At the DFT (LDA) level, intermetallic WPt₂Cu (#123) shows an energy of formation of -0.3 eV/atom.
At the vdW-DF3-opt1 level, intermetallic CaMgSc₄In₆ (#12) shows a density of states within about 0.4 eV of the Fermi level of 0.710 states/eV per atom.
According to DFT-PBEsol, Mg₃PBr₃ (#221) has an elastic constant C44 of 30.56 GPa, a Poisson's ratio (Hill average) of 0.230, a longitudinal speed of sound in a polycrystal of 5.110 km/s, a transverse speed of sound in a polycrystal of 3.027 km/s and an elastic Debye temperature of 353.9 K.
According to PBEsol+DMFT, intermetallic CaNi₂InZn₂ (#164) has a largest lasting moment of a d shell in the paramagnet of 0.041 μB, a largest instantaneous moment of a d shell of 0.907 μB and a mass enhancement of the quasiparticles of 1.177.
According to r2SCAN0, NaBGeO₄ (#82) has a calculated band gap of 7.7 eV.
At the DFT-PBEsol level, intermetallic PtPd₃ (#65) shows a phonon-limited resistivity at 300 K of 9 μΩ cm.
At the DFT (r2SCAN) level, Ti2VAl2 (Amm2) shows a density of states within about 0.2 eV of the Fermi level of 0.826 states/eV per atom, a Drude plasma energy (mean over directions) of 3.362 eV and a resistivity times mean free path, ρλ (mean over directions) of 13.17 10⁻¹⁶ Ω m².
At the HSE06+D3 level, alpha-KrF2 (I4/mmm) (at 2 GPa) shows a calculated band gap of 5.2 eV.
At the DFT-PBEsol level, ordered SnP₀.₅As₀.₅ (#160) shows a calculated smallest direct gap of 0.928 eV.
At the hybrid DFT (HSE06) level, B2 RuTi (#221) shows a volume of 14 Å³/atom. Measurements on it find a volume of 14.47 Å³/atom (diffraction).
According to hybrid DFT (HSE06), tantalum tungsten vanadium phosphide (TaWV₂P₄) (#42) has a calculated band gap of 0.0 eV.
At the MACE-MPA-0 (machine-learned potential) level, ordered CuGa₀.₅Al₀.₅Se₂ (#121) shows a lowest optical phonon at the zone centre (negative if imaginary) of 63.40 cm⁻¹.